rhombohedral RbCd2BO3Cl2 (space group R32, #155) / vdW-DF3-opt1 / cell volume per atom: 24.5 Å^3/atom
monoclinic V2Se5 (space group C2/c, #15) / r2SCAN (remark: doubtful) / ΔH_f: -0.66 eV atom⁻¹
Mg2Mn5STe6 (space group R3m) / PBEsol (remark: not the ground state) / min. optical phonon freq. at Γ (imag. as negative): 16.75 cm⁻¹
Co3Cu2Ge (space group Cmmm) / PBEsol / isotropic aggregate V_P: 5.560 km s⁻¹ / transverse sound velocity v_t of the polycrystalline aggregate: 2.741 km s⁻¹ / Θ_D (elastic): 411.1 K
monoclinic Ti2NbMo5 (space group C2/m, #12) / MACE-MPA-0 (machine-learned potential) / bulk modulus K: 226 GPa
cubic Rb2SrOsO6 (space group Fm-3m, #225) / HSE06 / calculated smallest valence-to-conduction band gap at the same k-point: 2.209 eV
Ag2GaAlO4 (space group P-3m1) / PET-MAD-S 1.6 (machine-learned potential) / bulk modulus K: 156 GPa
tetragonal K2BaTa2O7 (space group I4/mmm, #139), under an applied pressure of 16 GPa / HSE06 / calculated E_gap: 3.69 eV
monoclinic TlSbF6 (space group C2/m, #12), (001) biaxial strain, ε = -0.5% / sX-LDA / calculated E_gap: 4.84 eV
cubic CaIn2O4 (space group Fd-3m, #227) / LDA / electron effective mass m*: 0.30 m_e
tetragonal HfNiCuSi2 (space group I-4m2, #119) / SG4 / density of states within about 0.2 eV of the Fermi energy: 0.264 states/eV per atom
Sr3PbS4 (space group Pmmm) / QSGW / calculated E_gap: 3.66 eV
monoclinic Pb4Hg2Se4TeS (space group Cm, #8) / r2SCAN (remark: without LO-TO splitting) / ω_max(Γ): 206 cm⁻¹
tetragonal InAl2P2Sb (space group I-4m2, #119), under an applied pressure of 8 GPa / BEEF-vdW / cell volume per atom: 23.2 Å^3/atom
tetragonal HgTe (space group P42/mnm, #136) / SCAN+rVV10 / cell volume per atom: 35.8 Å^3/atom [measured: HgTe (F-43m): volume = 34.01 Å³/atom (diffraction)]
CdHg3STe3 (space group Amm2) / OFR2 / cell volume per atom: 32.2 Å^3/atom